Crystal & Symmetry & Case & Functional & Remark & Result & lab value \\
\hline
Cs$_{3}$Cu$_{3}$Se$_{4}$ & No. 71 & no spin & DFT (r2SCAN) & - & volume 31.0 Å³ per atom & - \\
Mn$_{2}$MoO$_{5}$ & No. 141 & transition: Néel & r²SCAN+U fit to orders, Monte Carlo & - & Néel temperature by the fit to orders 29 K & - \\
Au3Hg & R-3m & - & DFT (r2SCAN) & - & net moment 0.00 μB per atom & - \\
Ca$_{2}$PCl & No. 166 & - & G0W0 with the Bethe-Salpeter equation (from r²SCAN) & - & calculated optical gap by G0W0 and the Bethe-Salpeter equation 2.55 eV; energy of the lowest direct exciton by G0W0 and the Bethe-Salpeter equation 2.60 eV; calculated binding energy of the exciton that the optical gap counts 0.41 eV & - \\
SmRhBi & Pnma & - & DFT-PBE & - & density 10.86 g/cm³; energy above competing phases 17 meV/atom; states at Fermi level 0.65 per eV per atom & - \\
Hf$_{5}$Pd$_{3}$ & No. 193 & - & DFT (r2SCAN) & - & density 13.01 g/cm³; energy above competing phases 120 meV/atom; cohesive energy 5.95 eV/atom; states at Fermi level 1.04 per eV per atom & - \\
BaMgSn & No. 129 & - & r²SCAN+rVV10 & - & density 4.74 g/cm³; cohesive energy 3.22 eV/atom; states at Fermi level 0.09 per eV per atom & - \\
NaBF4 & P212121 & - & GW (G₀W₀@r²SCAN) & - & calculated band gap 13.94 eV & - \\
BiAuO2 & C2/c & - & hybrid DFT (HSE06) & - & calculated band gap 1.99 eV & - \\
Tl2HgO2 & P-3m1 & - & hybrid DFT (HSE06) & - & calculated least direct gap 2.57 eV & - \\
Gd$_{2}$ZrPt$_{2}$ & No. 148 & - & DFT (r2SCAN) & the magnetic order is undecided & net moment 0.00 μB per atom & - \\
MgMnBi$_{2}$ & No. 164 & - & DFT (r2SCAN) & - & energy of formation -0.10 eV per atom & - \\
Zr$_{2}$Os$_{3}$Si & No. 194 & no spin & DFT-PBE & - & calculated band gap 0.00 eV & - \\
Cs$_{4}$SrCl$_{6}$ & No. 167 & compare: mixture & DFT-PBE & - & band gap in PBE 4.93 eV & - \\
Li$_{3}$AgMn$_{2}$S$_{4}$ & No. 82 & - & hybrid DFT (HSE06) & from a coarse k-mesh & mean altermagnetic splitting in HSE06 0.072 eV & - \\
Sn$_{5}$Sb$_{2}$Te$_{8}$ & No. 164 & - & r²SCAN+rVV10 & - & net moment 0.00 μB per atom & - \\
PbPdF6 & R-3 & anion: F & DFT (r2SCAN) & - & energy of hydrolysis to HF -0.45 eV per H₂O & - \\
NiCoAl$_{2}$S$_{4}$ & No. 82 & - & DFT (r2SCAN) & - & largest atomic moment 2.08 μB; magnetisation 0.25 T; lead of parallel spins over the best other order 15.8 meV per magnetic atom & - \\
Rb$_{3}$Mn$_{2}$Cl$_{7}$ & No. 139 & - & r²SCAN+U & - & volume 28.2 Å³ per atom & volume = 27.78 Å³/atom (diffraction) \\
LiSc$_{2}$NbC$_{2}$ & No. 194 & - & DFT (r2SCAN) & - & density 3.67 g/cm³; cohesive energy 5.76 eV/atom; states at Fermi level 0.51 per eV per atom & - \\
MnV$_{2}$O$_{7}$ & No. 65 & - & r²SCAN+U & - & volume 19.5 Å³ per atom & - \\
CsCl & P-6m2 & - & hybrid DFT (HSE06) & - & calculated band gap 6.19 eV & CsCl (CsCl type, Pm-3m): band gap = 8.3 eV (mostly low-temperature values) \\
KBC$_{3}$N$_{3}$ & No. 162 & - & DFT (r2SCAN) & - & volume 19.7 Å³ per atom & - \\
HfReC2 & P63/mmc & - & DFT-PBE & - & density 14.46 g/cm³; energy above competing phases 303 meV/atom; cohesive energy 7.65 eV/atom; states at Fermi level 0.78 per eV per atom & - \\